Simulation summary

| Crystal | Symmetry | experiment | Method | Result |
|---|---|---|---|---|
| Ca2TaNbO4F2 | Pbcm | - | Boltzmann equation in r2SCAN | off-diagonal fraction κOD/κL at room temperature (BTE, r2SCAN) 3.59 %; κL,max/κL,min (r2SCAN, 300 K) 5; lattice thermal conductivity along the least conductive direction at room temperature (r2SCAN) 3.81 W/m-K; r2SCAN average phonon linewidth-to-frequency ratio at room temperature 0.9 %; orientation-averaged phonon thermal conductivity at room temperature from r²SCAN Boltzmann transport calculations 12.96 W/m-K |
| hexagonal BN | - | thermal conductivity 57 W/(m K) (hexagonal, ceramic, 298 K) | Boltzmann equation in r2SCAN+rVV10 | off-diagonal fraction κOD/κL at room temperature (BTE, r2SCAN) 0.00 %; ratio of maximum to minimum directional lattice thermal conductivity at room temperature from the Boltzmann transport equation with the r2SCAN functional 44.33; 300 K lattice thermal conductivity (LTC) in the lowest-κ direction from r2SCAN Boltzmann transport calculations 6.65 W/m-K; average relative linewidth ⟨Γ/ω⟩ at room temperature from the r2SCAN phonon Boltzmann equation 0.50 %; average lattice thermal conductivity at room temperature (r2SCAN+rVV10) 198.6 W/m-K |
| MgHg₂CdSe₄ | I4̄2m | - | Boltzmann equation in r2SCAN+rVV10 | off-diagonal fraction κOD/κL at room temperature (BTE, r2SCAN) 20.05 %; ratio of maximum to minimum directional lattice thermal conductivity at room temperature from the Boltzmann transport equation with the r2SCAN functional 1.90; 300 K lattice thermal conductivity (LTC) in the lowest-κ direction from r2SCAN Boltzmann transport calculations 0.38 W/m-K; average relative linewidth ⟨Γ/ω⟩ at room temperature from the r2SCAN phonon Boltzmann equation 7.01 %; orientation-averaged phonon thermal conductivity at room temperature from r²SCAN Boltzmann transport calculations 0.60 W/m-K |
| MgSiN2 | P41212 | MgSiN2 (Pna21): thermal conductivity 23 W/(m K) (polycrystal, 300 K) | Boltzmann equation in r2SCAN+rVV10 | off-diagonal fraction κOD/κL at room temperature (BTE, r2SCAN) 1.06 %; ratio of maximum to minimum directional lattice thermal conductivity at room temperature from the Boltzmann transport equation with the r2SCAN functional 1.38; 300 K lattice thermal conductivity (LTC) in the lowest-κ direction from r2SCAN Boltzmann transport calculations 32.01 W/m-K; average relative linewidth ⟨Γ/ω⟩ at room temperature from the r2SCAN phonon Boltzmann equation 0.59 %; orientation-averaged phonon thermal conductivity at room temperature from r²SCAN Boltzmann transport calculations 36.07 W/m-K; average κ_lat (r2SCAN+vdW, 300 K, grain size 20 nm) 8.4 W/m-K |
| B8 MgTe | - | - | Boltzmann equation in r2SCAN+rVV10 | off-diagonal fraction κOD/κL at room temperature (BTE, r2SCAN) 4.57 %; ratio of maximum to minimum directional lattice thermal conductivity at room temperature from the Boltzmann transport equation with the r2SCAN functional 1.49; 300 K lattice thermal conductivity (LTC) in the lowest-κ direction from r2SCAN Boltzmann transport calculations 2.52 W/m-K; average relative linewidth ⟨Γ/ω⟩ at room temperature from the r2SCAN phonon Boltzmann equation 4.62 %; orientation-averaged phonon thermal conductivity at room temperature from r²SCAN Boltzmann transport calculations 2.93 W/m-K |
| SrZnO2 | Pnma | - | Boltzmann equation in r2SCAN | off-diagonal fraction κOD/κL at room temperature (BTE, r2SCAN) 6.30 %; ratio of maximum to minimum directional lattice thermal conductivity at room temperature from the Boltzmann transport equation with the r2SCAN functional 1.66; lattice thermal conductivity along the least conductive direction at room temperature (r2SCAN) 3.90 W/m-K; average relative linewidth ⟨Γ/ω⟩ at room temperature from the r2SCAN phonon Boltzmann equation 2.70 %; orientation-averaged phonon thermal conductivity at room temperature from r²SCAN Boltzmann transport calculations 5.22 W/m-K |
| Li₂Si₂O₅ | Aem2 | - | Boltzmann equation in r2SCAN | off-diagonal fraction κOD/κL at room temperature (BTE, r2SCAN) 4.32 %; κL,max/κL,min (r2SCAN, 300 K) 1.6; lattice thermal conductivity along the least conductive direction at room temperature (r2SCAN) 9.04 W/m-K; r2SCAN average phonon linewidth-to-frequency ratio at room temperature 1.3 %; orientation-averaged phonon thermal conductivity at room temperature from r²SCAN Boltzmann transport calculations 11.37 W/m-K |
| NiPtS₂ | P4₂/m | - | Boltzmann equation in r2SCAN | off-diagonal fraction κOD/κL at room temperature (BTE, r2SCAN) 0.53 %; ratio of maximum to minimum directional lattice thermal conductivity at room temperature from the Boltzmann transport equation with the r2SCAN functional 1.26; 300 K lattice thermal conductivity (LTC) in the lowest-κ direction from r2SCAN Boltzmann transport calculations 21.55 W/m-K; average relative linewidth ⟨Γ/ω⟩ at room temperature from the r2SCAN phonon Boltzmann equation 0.34 %; Tr(κL)/3 (r2SCAN, T = 300 K) 23.4 W/m-K |
| Cu₂SiSe₂S | Cmc2₁ | - | Boltzmann equation in r2SCAN | off-diagonal fraction κOD/κL at room temperature (BTE, r2SCAN) 3.00 %; ratio of maximum to minimum directional lattice thermal conductivity at room temperature from the Boltzmann transport equation with the r2SCAN functional 1.18; 300 K lattice thermal conductivity (LTC) in the lowest-κ direction from r2SCAN Boltzmann transport calculations 3.95 W/m-K; r2SCAN average phonon linewidth-to-frequency ratio at room temperature 3.3 %; orientation-averaged phonon thermal conductivity at room temperature from r²SCAN Boltzmann transport calculations 4.19 W/m-K |
| Na5Pr4Ge4O16F | I-4 | - | Boltzmann equation in r2SCAN | off-diagonal fraction κOD/κL at room temperature (BTE, r2SCAN) 41.16 %; κL,max/κL,min (r2SCAN, 300 K) 1.4; lattice thermal conductivity along the least conductive direction at room temperature (r2SCAN) 1.04 W/m-K; r2SCAN average phonon linewidth-to-frequency ratio at room temperature 4.9 %; orientation-averaged phonon thermal conductivity at room temperature from r²SCAN Boltzmann transport calculations 1.18 W/m-K |
| Sc4Ti3O12 | P-1 | - | Boltzmann equation in r2SCAN | off-diagonal fraction κOD/κL at room temperature (BTE, r2SCAN) 36.63 %; ratio of maximum to minimum directional lattice thermal conductivity at room temperature from the Boltzmann transport equation with the r2SCAN functional 1.35; lattice thermal conductivity along the least conductive direction at room temperature (r2SCAN) 2.80 W/m-K; average relative linewidth ⟨Γ/ω⟩ at room temperature from the r2SCAN phonon Boltzmann equation 3.81 %; orientation-averaged phonon thermal conductivity at room temperature from r²SCAN Boltzmann transport calculations 3.26 W/m-K |
| MgPtO₃ | P2₁/c | - | Boltzmann equation in r2SCAN | off-diagonal fraction κOD/κL at room temperature (BTE, r2SCAN) 1.58 %; ratio of maximum to minimum directional lattice thermal conductivity at room temperature from the Boltzmann transport equation with the r2SCAN functional 1.52; 300 K lattice thermal conductivity (LTC) in the lowest-κ direction from r2SCAN Boltzmann transport calculations 13.07 W/m-K; average relative linewidth ⟨Γ/ω⟩ at room temperature from the r2SCAN phonon Boltzmann equation 0.88 %; Tr(κL)/3 (r2SCAN, T = 300 K) 16.0 W/m-K |
| PtHfO4 | Pmn21 | - | Boltzmann equation in r2SCAN | off-diagonal fraction κOD/κL at room temperature (BTE, r2SCAN) 0.98 %; ratio of maximum to minimum directional lattice thermal conductivity at room temperature from the Boltzmann transport equation with the r2SCAN functional 2.08; 300 K lattice thermal conductivity (LTC) in the lowest-κ direction from r2SCAN Boltzmann transport calculations 18.88 W/m-K; average relative linewidth ⟨Γ/ω⟩ at room temperature from the r2SCAN phonon Boltzmann equation 0.91 %; orientation-averaged phonon thermal conductivity at room temperature from r²SCAN Boltzmann transport calculations 26.44 W/m-K |
| rhombohedral AlF₃ | - | AlF3 (phase not stated): thermal conductivity 0.31 W/(m K) (cross-plane, 0.194-0.544 um film on sapphire) | Boltzmann equation in r2SCAN | off-diagonal fraction κOD/κL at room temperature (BTE, r2SCAN) 2.58 %; ratio of maximum to minimum directional lattice thermal conductivity at room temperature from the Boltzmann transport equation with the r2SCAN functional 1.40; 300 K lattice thermal conductivity (LTC) in the lowest-κ direction from r2SCAN Boltzmann transport calculations 18.15 W/m-K; average relative linewidth ⟨Γ/ω⟩ at room temperature from the r2SCAN phonon Boltzmann equation 1.04 %; orientation-averaged phonon thermal conductivity at room temperature from r²SCAN Boltzmann transport calculations 20.55 W/m-K; isotropically averaged lattice contribution to the thermal conductivity for a crystallite size of 20 nm at room temperature (DFT, r2SCAN) 11.5 W/m-K |
| Fe₇Ga₅Al₁₉ | R3̄ | - | Boltzmann equation in r2SCAN | off-diagonal fraction κOD/κL at room temperature (BTE, r2SCAN) 56.70 %; ratio of maximum to minimum directional lattice thermal conductivity at room temperature from the Boltzmann transport equation with the r2SCAN functional 1.03; 300 K lattice thermal conductivity (LTC) in the lowest-κ direction from r2SCAN Boltzmann transport calculations 1.05 W/m-K; average relative linewidth ⟨Γ/ω⟩ at room temperature from the r2SCAN phonon Boltzmann equation 5.21 %; Tr(κL)/3 (r2SCAN, T = 300 K) 1.07 W/m-K |
| FeAlN₂ | Pna2₁ | - | Boltzmann equation in r2SCAN | off-diagonal fraction κOD/κL at room temperature (BTE, r2SCAN) 0.18 %; average relative linewidth ⟨Γ/ω⟩ at room temperature from the r2SCAN phonon Boltzmann equation 0.36 % |